[WC] BaCa2P2 (P-3m1, trigonal): atomic volume = 30.0 A^3/atom
[PBEsol] W3P (Pm-3n) (remark: doubtful): bulk resistivity at room temperature = 53.0 μΩ·cm
[PBEsol] Sc2O2Se (P-3m1, trigonal): heat of formation = -3.03 eV per atom
[PBEsol+U+SOC] FeBiO4 (Cmmm, orthorhombic): DOS within ~0.4 eV of E_F = 0.104 states/eV per atom, highest spin magnetic moment among all atomic sites = 4.384 μ_B, largest single-atom μ_orb (magnitude) = 0.015 μ_B
[r2SCAN] K2HgSiS4 (I-42m, tetragonal): lowest zone-center optical phonon frequency (negative if imaginary) = 34.79 1/cm
[PET-MAD-S 1.6+D3(BJ) (machine-learned potential)] Sr2SSe (P4/mmm, tetragonal): directionally averaged lattice thermal conductivity κ_L at room temperature = 10.35 W/(m K), basal-plane (⊥ c) lattice thermal conductivity at room temperature = 10.74 W/(m K), c-axis component of the lattice thermal conductivity tensor at room temperature = 9.570 W/(m K), isotopically pure lattice thermal conductivity κ_pure at room temperature, averaged over x, y and z = 10.60 W/(m K)
[PBEsol] BaPbLu4O8 (Amm2, orthorhombic), (001) in-plane biaxial strain of +3%: atomic volume = 15.0 A^3/atom
[PBEsol] Ruddlesden–Popper Sr4Ti3O10, (110) in-plane biaxial strain of +1.6%: lowest zone-center optical phonon frequency (negative if imaginary) = -71.29 1/cm, mean high-frequency relative permittivity = 5.673, long-wavelength refractive index n_∞ averaged over polarisation directions = 2.382 [experiment: unstrained Sr4Ti3O10 (I4/mmm): electronic permittivity 4.7 (powder, infrared reflectivity fit)]
[r2SCAN+rVV10] Ru3Cu2Ag (P3m1, trigonal): atomic volume = 13.5 A^3/atom
[MACE-MPA-0 (machine-learned potential)] Ba2MgAu (Amm2): lowest zone-center optical phonon frequency (negative if imaginary) = 45.62 1/cm
[optB88-vdW] Si4Ge3Sn (Pm): heat of formation = 0.08 eV per atom
[r2SCAN+SOC] InGa2Ge (Pmmm, orthorhombic): calculated band gap E_g = 0.00 eV
[HISS] In5Al2P4As3 (R3m, rhombohedral), (0001) in-plane biaxial strain of +2.4% (remark: without LO-TO splitting): maximum zone-center phonon frequency (no LO-TO splitting) = 448 1/cm
[LDA] MoSnS3Se (C2/m): calculated band gap E_g = 0.00 eV
[HSE06] 2H-ScCuO2 (P63/mmc, hexagonal), at 2.5 GPa: calculated band gap E_g = 3.87 eV [experiment: ScCuO2 (phase not stated) at ambient pressure: band gap 3.5 eV]
[HSE06] K2H2Se (C2/c, monoclinic), at the lattice parameters of K2H2Te: calculated lowest direct band-gap energy E_dir = 3.752 eV
[HSE06+D3(BJ)] VNIF3 (P-1, triclinic): bulk modulus = 17 GPa
[HSE06] CaCu3B2 (P6/mmm, hexagonal) (remark: doubtful: it includes the strain energy of another functional's geometry): heat of formation = 0.27 eV per atom
[LDA] Cs2AgNbSe4 (Fddd, orthorhombic) (remark: doubtful: it includes the strain energy of another functional's geometry): heat of formation = -0.94 eV per atom
[MVS] indium monoantimonide, +1% uniaxial deformation along [110]: calculated band gap E_g = 1.33 eV [experiment: unstrained InSb (zincblende, F-43m): band gap 0.18 eV (298 K)]
[PBEsol] ZrNbV4 (F-43m, cubic), ε = +1% along [111], all other strain components zero: calculated band gap E_g = 0.00 eV
[PET-MAD-S 1.6 (machine-learned potential)] Zr4CN3 (R-3m, rhombohedral) (remark: without LO-TO splitting): maximum zone-center phonon frequency (no LO-TO splitting) = 560 1/cm
[revTPSS] LaYV2O8 (I-4m2, tetragonal) (remark: doubtful: it includes the strain energy of another functional's geometry): enthalpy of mixing ΔH_mix from the I41/amd end members LaVO4 and YVO4 = 15.20 meV/atom
[r2SCAN] Nb3CrC4 (Pm-3m, cubic), (001) in-plane biaxial strain of +2%: lowest zone-center optical phonon frequency (negative if imaginary) = 174.5 1/cm